First-principles data

La3Ga3Ge (Imm2), neutral V_Ga (next to 2 Ga), 35-atom cell by DFT-r2SCAN → DOS within ~0.4 eV of EF 0.751 states/eV per atom
ordered Hf0.5Ti0.5Te2 (P2/m), Lu_Hf, 1 in 4 by HSE06+D3(BJ) → substitution energy -0.6 eV
L10 FeNi (P4/mmm) by DFT-PBEsol → D_calc 8.840 g/cm³, ⟨dNN⟩ 2.467 Å, average bond length from Ni to its 12 closest atoms 2.478 Å, average bond length from Fe to its 12 closest atoms 2.478 Å [experiment: FeNi (tetrataenite, P4/mmm): density = 8.275 g/cm³ (calculated from cell)]
Pt12CoNi2 (I4/m) by DFT-PBEsol → mean atomic volume 14 Å^3/atom
Ta2NiGe (P21/m), (010) slab, 5.4 Å film by PET-OMat-S (machine-learned potential) → E_surf 2.2 J/m²
InAl3P2Sb2 (Cmm2), Ge_Sb, 1 in 8 by DFT-HSE06 → calculated largest energy gap near the Fermi level 0.691 eV, calculated highest occupied to lowest unoccupied eigenvalue gap 0.000 eV
MgV2O4 (I41/amd), Cd_V, 1 in 8 by DFT-r2SCAN → DOS within ~0.4 eV of EF 0.353 states/eV per atom, spin polarization near EF 6.87 %, maximum spin magnetic moment on a single atom 1.585 μB
cubic V3Si by rev-vdW-DF2 → E_f -0.4 eV atom⁻¹ [experiment: formation enthalpy = -185.6 kJ/mol (powder, calorimetry)]
TlSnBr3 (Cmcm), S_Br (4-fold site), 1 in 18 by DFT (LDA) (remark: doubtful) → substitution energy 1.5 eV
VTa2NbC4 (R3m), (11-20) slab, 6.2 Å film by r²SCAN+SOC → DOS within ~0.2 eV of EF 0.465 states/eV per atom
CeNi2As2 (P4/nmm), (100) slab, 8.3 Å film by DFT-HSE06 → DOS within ~0.2 eV of EF 0.510 states/eV per atom
Nb3N (Pnma), (100) slab, 8.2 Å film by DFT-PBEsol → work function 3.7 eV
Sc6CrTe2 (P-62m), I_Te, 1 in 6 by PET-OMAD-S (machine-learned potential) → substitution energy 1.1 eV
CuBiO3 (Pnma), (100) surface, 9.9 Å film by DFT-HSE06 (remark: doubtful: it includes the strain energy of another functional's geometry) → E_surf 0.4 J/m²
Sc2Pd4ZnIn (R-3m), (10-10) slab, 6.5 Å film by r²SCAN+rVV10 → work function 3.8 eV
Al3P2As (P3m1), Ge_As, 1 in 4 by DFT (LDA) (remark: doubtful: the moment doesn't fit the electron count, so bands are partly filled on this k-mesh) → net spin magnetisation per cell 0.554 μB, maximum spin magnetic moment on a single atom 0.066 μB